Simulation summary

Formula; Space group; Functional; Remark; Result; measured
Li2MoO6Te; R3; r2SCAN+rVV10; -; theoretical electronic band gap 2.80 eV; -
PtRhLi2; P-6m2; r2SCAN+rVV10; -; "degree of current spin polarization (negative when minority-spin dominated) 8 %; rms electron velocity at the Fermi level 7.51 10⁵ m/s; lowest intraband plasma frequency over all polarization directions 1.13 eV; ρλ product 9.0 10⁻¹⁶ Ω m²; resistivity–mean free path product along the most favorable axis 6.1 10⁻¹⁶ Ω m²; highest ρλ among the transport axes 170.5 10⁻¹⁶ Ω m²"; -
Rb2Br3ClF2; P4mm; HSE06; -; theoretical electronic band gap 3.22 eV; -
TaSn2YO6; Fm-3m; r2SCAN; -; "crystal density 6.89 g/cc; E_hull (compound itself excluded from the hull) 372 meV/atom; E_coh per atom 5.89 eV per atom"; -
rock-salt KH; -; r2SCAN+rVV10; -; total magnetic moment per atom 0.00 μ_B/atom; -
V2Ce2C3; C2/m; r2SCAN; -; theoretical electronic band gap 0.00 eV; -
Nb2BAs; P6_3/mmc; r2SCAN; -; E_form -0.80 eV per atom; -
CdCuCsTe2; I-4m2; r2SCAN; -; E_form -0.66 eV per atom; -
Mo3NaTe9; Cm; r2SCAN+rVV10; -; "degree of current spin polarization (negative when minority-spin dominated) 0.0 %; rms electron velocity at the Fermi level 3.69 10⁵ m/s; lowest intraband plasma frequency over all polarization directions 0.91 eV; ρλ product 61.8 10⁻¹⁶ Ω m²; resistivity–mean free path product along the most favorable axis 35.5 10⁻¹⁶ Ω m²; highest ρλ among the transport axes 143.4 10⁻¹⁶ Ω m²"; -
Hg2Rh; Fm-3m; PBEsol with the coupling to phonons; -; Sommerfeld coefficient 3.88 mJ/(mol K²); -
RaAcPt2; Pmn21; r2SCAN; -; mean atomic volume 29.8 Å3/atom; -
TiYGe; P4/nmm; r2SCAN; -; "energy width of the hyperbolic regime 0.00 eV; chroma C* 5; L* 74; a* (+ red, − green) 3; b* color value (+ yellow, − blue) -5; plasma energy (minimum over polarisation directions) 1.72 eV"; -
TaSiTe; P4/nmm; r2SCAN+rVV10; -; "energy width of the hyperbolic regime 0.00 eV; chroma C* 9; L* 67; a* (+ red, − green) 3; b* color value (+ yellow, − blue) -9; plasma energy (minimum over polarisation directions) 1.77 eV"; -
Ga2Mg2Sr; I4/mmm; PBEsol; -; "crystal density 3.89 g/cc; DOS at the Fermi level 0.46 per eV per atom"; -
AuKBr3; C2/m; r2SCAN+rVV10 with independent particles and HSE06's gap, where absorption reaches 1 per μm; by direct transitions alone, 0.04 eV above the indirect gap; photon energy at which the absorption coefficient reaches 1 μm⁻¹ 1.05 eV; -
cubic NbKO3; -; r2SCAN; -; mean atomic volume 12.8 Å3/atom; NbKO3 (P4mm): volume 12.98 Å³/atom (diffraction)